DFT results

Q: What does PBEsol give for InB3N4 (P-43m) (remark: doubtful)?
A: The directional harmonic mean hole mass ⟨1/mh*⟩⁻¹ is 1.014 m₀.

Q: What does PBEsol give for NbWC (Pmn21) (fixed VWC cell)?
A: The computed VBM–CBM gap is 0.0 eV.

Q: What does EAM (force field) give for TiTaW2 (P4/mmm)?
A: The average volume per atom is 17 Å³/atom.

Task: estimate the LDA result for NbMoN2 (Pmm2).
Answer: density of electronic states g(E) within roughly 0.2 eV on either side of the Fermi level 0.382 states/eV per atom, mean carrier speed at the Fermi energy 4.644 10⁵ m/s, Drude ħω_p (rms average over x, y and z) 4.964 eV and directionally averaged resistivity–mean free path product 10.55 10⁻¹⁶ Ω m²

Task: estimate the PBEsol result for rock-salt CaTe (Fm-3m) (under biaxial strain of +1% in the (001) plane).
Answer: computed smallest valence-to-conduction band gap at the same k-point 2.443 eV

Task: estimate the PBEsol result for AgCuIn (F-43m).
Answer: mass per unit volume 8.515 g/cm³, nearest-neighbor distance averaged over all atoms 2.627 Å, length of lattice vector a 6.066 Å and mean distance d_avg of the 4 nearest atoms from the In site 2.627 Å

Experiment gives AlP (F-43m) at ambient pressure a smallest direct gap of 3.62 eV.
Task: estimate the HSE06 result for zinc-blende AlP (F-43m) (at 1 GPa).
Answer: computed smallest valence-to-conduction band gap at the same k-point 4.304 eV

Task: estimate the HSE06@PBE result for CaMg2As2 (P-3m1) (under biaxial strain of -0.75% in the (0001) plane).
Answer: computed smallest valence-to-conduction band gap at the same k-point 2.516 eV

Experiment gives Na (Im-3m) a bulk modulus of 6.8 GPa (300 K).
Task: estimate the LDA result for body-centered cubic Na.
Answer: bulk modulus 9 GPa

When unstrained GaP (F-43m) is measured, the smallest direct gap is 2.78 eV (E0 end point of the alloy series).
Task: estimate the HSE06 result for zinc-blende GaP (F-43m) (-1% biaxial strain in the (111) plane).
Answer: computed smallest valence-to-conduction band gap at the same k-point 2.978 eV

Q: What does PBEsol give for ordered AlAs0.5Sb0.5 (P-4m2) (at 1 GPa) (remark: without LO-TO splitting)?
A: The ω_max(Γ) is 360 cm^-1.

Task: estimate the optB88-vdW result for B2 MgSc (Pm-3m).
Answer: density of electronic states g(E) within roughly 0.2 eV on either side of the Fermi level 1.229 states/eV per atom

Q: What does r2SCAN give for α-GeTe (R3m) (+1.5% biaxial strain in the (0001) plane)?
A: The energy difference ΔE with respect to the unstrained lattice is 3.427 meV atom⁻¹ and the mean in-plane normal stress in the tension-positive convention is 1.367 GPa.

When KBr (Fm-3m) is measured, the band gap is 7.6 eV.
Task: estimate the MS2 result for rock-salt KBr.
Answer: computed VBM–CBM gap 5.1 eV

Q: What does PBEsol give for BeMoO4 (F-43m)?
A: The computed smallest valence-to-conduction band gap at the same k-point is 4.243 eV.

Q: What does PET-OMat-S (machine-learned potential) give for A15 Mo3Ge (Pm-3n)?
A: The average volume per atom is 15 Å³/atom.